{"formula": "SC16 gallium arsenide", "sg": "Pa-3", "case": "+3% [001] uniaxial strain", "xc": "DFT (r2SCAN)", "remark": "without LO-TO splitting", "ω_max(Γ) [cm⁻¹]": 250, "lab value": "unstrained GaAs (F-43m): highest zone-centre phonon = 268.2 cm⁻¹ (far-infrared ellipsometry)"}
{"formula": "HfFeIrIn", "sg": "F-43m", "xc": "SOGGA", "lowest ω_opt(Γ) (< 0 if imaginary) [cm⁻¹]": 163.7}